{"compound": "HFeSe2", "space_group": "Pnnm, No. 58", "method": "DFT-PBE", "net spin moment [μB/atom]": 0.23}
{"compound": "HfCo2", "space_group": "Fd-3m", "system": "at 9 GPa", "method": "PET-OMAD-S (machine-learned potential)", "remark": "without LO-TO splitting", "top zone-centre optical mode [cm^-1]": 359}
{"compound": "C11b Cr2Al", "space_group": "I4/mmm", "method": "DFT-PBE", "DOS within ~0.2 eV of EF [states/eV per atom]": 0.856, "mean Fermi velocity ⟨vF⟩ [10⁵ m/s]": 2.683}
{"compound": "In5GaSe6", "system": "nanosheet, in-plane strain: -0.75%, biaxial", "method": "DFT-r2SCAN", "remark": "doubtful", "reciprocal of the direction-averaged inverse hole effective mass [m_0]": 3.654}
{"compound": "LaBiAl2O6", "space_group": "R32, No. 155", "method": "DFT-PBE", "remark": "without LO-TO splitting", "top zone-centre optical mode [cm^-1]": 710}
{"compound": "L12 NbCo3", "space_group": "Pm-3m, No. 221", "method": "DFT-PBE", "a-axis lattice constant [angstrom]": 3.630, "volumetric mass density [g/cm^3]": 9.366, "nearest-neighbor distance averaged over all atoms [angstrom]": 2.567, "shortest Co nearest-neighbour distance [angstrom]": 2.567, "d_max from Co to its first coordination shell [angstrom]": 2.567}
{"compound": "wurtzite GaN", "space_group": "P63mc", "method": "DFT (LDA)", "mean atomic volume [Å³ per atom]": 11.2, "experimental value": "volume 11.52 Å³/atom (diffraction)"}
{"compound": "ordered VSi0.5Ge0.5", "space_group": "Pmmm, No. 47", "method": "DFT-PBE", "remark": "doubtful: it includes the strain energy of another functional's geometry", "enthalpy of formation [eV atom⁻¹]": -0.18}
{"compound": "wolframite-type ScTaO4", "system": "uniaxial [100] strain of -0.5%", "method": "DFT-PBE", "mean atomic volume [Å³ per atom]": 11.9}
{"compound": "KVW2O8", "space_group": "Imma, No. 74", "method": "DFT-r2SCAN", "highest spin moment of any atom [Bohr magnetons]": 1.760}
{"compound": "AgLiSO4", "space_group": "P63", "system": "on the lattice of KLiSO4", "method": "DFT-PBE", "computed lowest direct band-gap energy E_dir [eV]": 2.751}
{"compound": "NaNbSe2", "space_group": "P63/mmc, No. 194", "system": "biaxial ε∥ = -1.2%, (0001) plane", "method": "MACE-MPA-0 (machine-learned potential)", "lowest ω_opt(Γ) (< 0 if imaginary) [cm^-1]": 35.37}
{"compound": "Heusler Ni2MnIn", "method": "PET-OMat-S (machine-learned potential)", "lowest ω_opt(Γ) (< 0 if imaginary) [cm^-1]": 146.9}
{"compound": "alpha-cristobalite SiO2", "method": "rigid-ion Morse (force field)", "bulk modulus B0 [GPa]": 17, "experimental value": "bulk modulus 16.4 GPa (α-cristobalite, 298 K, adiabatic, Voigt-Reuss-Hill average)"}
{"compound": "Li2PbZrSe4", "space_group": "Pmm2, No. 25", "method": "PET-OMat-S (machine-learned potential)", "lowest ω_opt(Γ) (< 0 if imaginary) [cm^-1]": -67.98}
{"compound": "Ti3Nb2N5", "space_group": "Immm", "system": "-1% biaxial strain in the (001) plane", "method": "DFT-PBEsol", "remark": "doubtful", "total energy per atom referenced to zero strain [meV per atom]": 3.593}
{"compound": "PbSnSTe", "space_group": "R3m, No. 160", "system": "+2.4% biaxial strain in (11-20), no Poisson relaxation", "method": "DFT-PBE", "total energy per atom referenced to zero strain [meV per atom]": 6.605, "avg. in-plane stress (+ = tension) [GPa]": 1.498}
{"compound": "CoCl2", "system": "nanosheet, uniaxial strain of -0.75% parallel to the shortest primitive vector", "method": "HSE03", "highest spin moment of any atom [Bohr magnetons]": 2.648}
{"compound": "Pd8Pb3Si", "space_group": "P-6m2, No. 187", "method": "DFT-r2SCAN", "enthalpy of formation [eV atom⁻¹]": -0.27}
{"compound": "Ti8Al4CN3", "space_group": "P-3m1, No. 164", "system": "biaxial ε∥ = +1%, (0001) plane", "method": "LAK", "DOS within ~0.4 eV of EF [states/eV per atom]": 0.416}
{"compound": "ordered ZnS0.8Te0.2", "space_group": "I-4m2, No. 119", "system": "-4.5% biaxial strain in (001), no Poisson relaxation", "method": "Stillinger-Weber (force field)", "total energy per atom referenced to zero strain [meV per atom]": 69.20, "avg. in-plane stress (+ = tension) [GPa]": -12.99}
{"compound": "Hf3Nb3CN5", "space_group": "P3m1", "method": "DFT-PBE", "volumetric mass density [g/cm^3]": 10.94, "nearest-neighbor distance averaged over all atoms [angstrom]": 2.229, "a-axis lattice constant [angstrom]": 3.181, "unit-cell parameter c [angstrom]": 15.53, "mean Nb-site bond distance (CN = 6) [angstrom]": 2.243}
{"compound": "TiHI", "space_group": "P63/mmc, No. 194", "method": "DFT-PBEsol", "lowest ω_opt(Γ) (< 0 if imaginary) [cm^-1]": -283.9}
{"compound": "BaSrTi2O6", "space_group": "Cm, No. 8", "system": "biaxial ε∥ = +1%, (001) plane", "method": "MACE-MPA-0+D3(BJ) (machine-learned potential)", "remark": "without LO-TO splitting", "top zone-centre optical mode [cm^-1]": 745}